| Crystal | Symmetry | Case | Functional | Remark | Result | experiment |
|---|---|---|---|---|---|---|
| TaPdGe | P63mc | - | GGA-PBEsol | without LO-TO splitting | top optical phonon 248 cm-1 | - |
| tetragonal NbCoPtSi2 | I-4m2, No. 119 | - | HSE | - | elastic constant C44 62.02 GPa; Poisson's ratio (Hill average) 0.331; longitudinal speed of sound in a polycrystal 5.913 km/s; transverse speed of sound in a polycrystal 2.975 km/s; elastic Debye temperature 414.1 K | - |
| TiW2O8 | C2/m | on the lattice of ZrW2O8 | vdW-DF3-opt2 | - | calculated smallest direct gap 2.320 eV | - |
| tetragonal AgGaTe2 | P-4m2, No. 115 | - | GGA-PBEsol | - | calculated band gap 0.00 eV | AgGaTe2 (I-42d): band gap = 1.15 eV |
| orthorhombic Sr2Pt2Cd | Immm, No. 71 | - | r²SCAN | - | phonon-limited resistivity at 300 K 14.8 μΩ cm | - |
| monoclinic BaTaNbO6 | Cm, No. 8 | - | AM05 | - | calculated band gap 3.57 eV | - |
| hexagonal SrCaNCl | P63mc, No. 186 | - | GGA-PBEsol | - | volume 20.4 Å³/atom | - |
| monoclinic ScLaO3 | C2/c, No. 15 | - | r²SCAN | - | static permittivity 35.2 | ScLaO3 (Pnma): static permittivity = 30 (298 K) |